- Rb5Li6B11O22 (C2, no. 5): revPBE+D3 computed minimum direct band gap 4.82 eV
- Li2In2GeSe6 (Cc): rVV10 computed minimum direct band gap 0.98 eV [experiment: band gap = 2.3 eV]
- IrS2 (Pnma, no. 62), at the r²SCAN equilibrium geometry: CAM-B3LYP computed minimum direct band gap 3.75 eV [experiment: optical gap = 0.9 eV (300 K, direct)]
- zabuyelite (Li2CO3) (C2/c, no. 15): r²SCANh computed minimum direct band gap 7.05 eV [experiment: optical gap = 7.5 eV (roughly, between 7.1 and 7.6 eV by the onset's assumed shape, at 295 K, by reflection electron energy loss spectroscopy)]
- SrMgF4 (P2_1, no. 4): r²SCAN+D4 computed minimum direct band gap 7.75 eV
- ThOTe (P4/nmm, no. 129): HSE06 (remark: it relaxed far from the starting structure) computed minimum direct band gap 1.42 eV [experiment: optical gap = 1.45 eV (at an unstated temperature, by optical absorption, on a single crystal)]
- CaNb2O6 (Pbcn, no. 60), at the r²SCAN equilibrium geometry: G₀W₀@r²SCAN, plus r²SCAN's shift by spin-orbit coupling computed minimum direct band gap 5.89 eV
- alpha-GeTe (R3m, no. 160): BEEF-vdW computed minimum direct band gap 0.96 eV
- Na2ZnGe2S6 (Cc, no. 9), at the r²SCAN equilibrium geometry: evGW0 computed minimum direct band gap 4.43 eV [experiment: band gap = 3.25 eV]
- Pb4Ga4GeS12 (P-421c), on the r2SCAN structure: LC-ωPBE computed minimum direct band gap 7.83 eV [experiment: band gap = 2.35 eV (tetragonal, approximate)]
- K2EuSiSe5 (P2_1/c, no. 14), geometry: r2SCAN-rVV10: r²SCANh computed minimum direct band gap 1.29 eV [experiment: band gap = 2.0 eV (monoclinic)]
- zinc-blende BSb, at the r²SCAN equilibrium geometry: DD-r²SCANH with spin-orbit coupling computed minimum direct band gap 3.05 eV